Computed values

WC gives Ti$_{3}$V$_{3}$GeSi$_{2}$ (space group P$\bar{6}$2m) (at the lattice parameters of Ti$_{3}$Co$_{3}$GeSi$_{2}$) a density of states within about 0.2 eV of the Fermi level of 0.944 states/eV per atom.
r²SCAN gives ordered Cd$_{0.375}$Zn$_{0.625}$ (space group Pmm2) a density of states within about 0.2 eV of the Fermi level of 0.236 states/eV per atom.
rev-vdW-DF2 predicts that AlB$_{4}$N$_{3}$Sb$_{2}$ (space group Cm) has a density of states within about 0.2 eV of the Fermi level of 0.105 states/eV per atom.
GGA-PBE gives In$_{3}$B$_{2}$P$_{3}$Sb$_{2}$ (space group R3m) (4 GPa) a density of states within about 0.2 eV of the Fermi level of 0.256 states/eV per atom.
GGA-PBE predicts that IrPdGe (space group P4/nmm) has a density of states within about 0.2 eV of the Fermi level of 0.672 states/eV per atom.
GGA-PBE predicts that YLiSi (space group P-62m) (on the lattice of YAgSi) (remark: doubtful) has a density of states within about 0.2 eV of the Fermi level of 0.105 states/eV per atom.
RPBE gives B2 NbRu (space group Pm$\bar{3}$m) a density of states within about 0.2 eV of the Fermi level of 1.530 states/eV per atom and a mean Fermi velocity of 3.456 10⁵ m/s.
vdW-DF-C09 predicts that Ni$_{2}$AuSn (space group Cmcm) ((001) plane strained biaxially by -1.2%) has a density of states within about 0.2 eV of the Fermi level of 0.533 states/eV per atom.
rev-vdW-DF2 predicts that fluorite-type Al2Cu (space group Fm-3m) has a density of states within about 0.2 eV of the Fermi level of 0.283 states/eV per atom, a mean Fermi velocity of 11.52 10⁵ m/s, a shear modulus (Hill average) of 54.31 GPa, a Young's modulus (Hill average) of 136.5 GPa, an elastic constant C11 of 154.1 GPa and an elastic constant C12 of 63.25 GPa. Experimentally, Al2Cu (I4/mcm) has a shear modulus of 41.4 GPa (4.2 K, ultrasonic pulse-echo). Experimentally, Al2Cu (body-centred tetragonal, I4/mcm) has a Young's modulus of 105 GPa.
GGA-PBEsol gives titanium mononitride (space group Fm$\bar{3}$m) (at the lattice parameters of HfN) a density of states within about 0.2 eV of the Fermi level of 0.545 states/eV per atom, a mean Fermi velocity of 5.797 10⁵ m/s, a shear modulus (Hill average) of 102.1 GPa, a Young's modulus (Hill average) of 233.3 GPa, an elastic constant C11 of 199.3 GPa and an elastic constant C12 of 63.46 GPa. When unstrained TiN (Fm-3m) is measured, the Young's modulus is 340 GPa. When unstrained TiN (cubic, Fm-3m) is measured, the shear modulus is 192 GPa, the C11 is 625 GPa and the C12 is 165 GPa.
LDA (VWN) predicts that MoSn$_{2}$S$_{6}$ (space group C2/m) has a density of states within about 0.2 eV of the Fermi level of 0.587 states/eV per atom and a largest spin moment on one atom of 0.000 μB.
LAK gives B$_{2}$NSb (space group P$\bar{3}$m1) a density of states within about 0.2 eV of the Fermi level of 0.246 states/eV per atom.
DFT-LDA gives Sc$_{4}$PtZn (space group C2/m) a density of states within about 0.2 eV of the Fermi level of 1.454 states/eV per atom.
GGA-PBEsol gives a 2D sheet of HfTiSe$_{2}$Te$_{2}$ (uniaxially strained by +1.5% along a shortest lattice vector, transverse dimensions unchanged) (remark: doubtful) a density of states within about 0.2 eV of the Fermi level of 0.276 states/eV per atom.
GGA-PBEsol predicts that VRuNiSi (space group I$\bar{4}$m2) (16 GPa) has a density of states within about 0.2 eV of the Fermi level of 0.963 states/eV per atom, a mean Fermi velocity of 2.140 10⁵ m/s, a spin polarisation near the Fermi level of -16.46 % and a largest spin moment on one atom of 0.595 μB.
GGA-PBEsol gives ZrSi$_{2}$NbN$_{4}$ (space group Cmmm) a density of states within about 0.2 eV of the Fermi level of 0.392 states/eV per atom.